intermetallic Fe$_{2}$PdNi$_{6}$ (#12) by MACE-MPA-0 (machine-learned potential) -> volume 12 Å³/atom
AuAsO4 (I-4) by r2SCAN+D3(BJ) -> volume 13 Å³/atom
Ti5AlPb2 (I4/mcm) by DFT-PBEsol -> volume 18 Å³/atom
intermetallic NiCu$_{4}$Ag$_{2}$Zn (#123) by DFT-PBEsol -> volume 13 Å³/atom
titanium molybdenum nitride (TiMoN) (#109) by WC -> volume 12 Å³/atom
lutetium molybdenum tungsten nitride (Lu$_{2}$MoWN$_{6}$) (#146) by DFT-PBEsol -> volume 12 Å³/atom
Mg$_{2}$Al$_{2}$S$_{3}$Te$_{2}$ (#164) by SCAN+rVV10 -> volume 24 Å³/atom
Sc5Fe (P-1) by DFT-PBEsol -> volume 21 Å³/atom
silver indium selenide (AgInSe$_{2}$) (#160) by MACE-MPA-0 (machine-learned potential) -> volume 29 Å³/atom [experimental value: AgInSe2 (I-42d): volume = 27.27 Å³/atom (diffraction)]
intermetallic Ba$_{3}$AgAu$_{3}$In$_{2}$ (#8) by PET-MAD-S 1.6 (machine-learned potential) -> volume 29 Å³/atom
BaSr$_{2}$Pb$_{2}$Nb$_{4}$O$_{15}$ (#156) by DFT-PBEsol -> volume 13 Å³/atom
intermetallic WPt$_{2}$Al$_{4}$ (#12) by DFT-r2SCAN -> volume 16 Å³/atom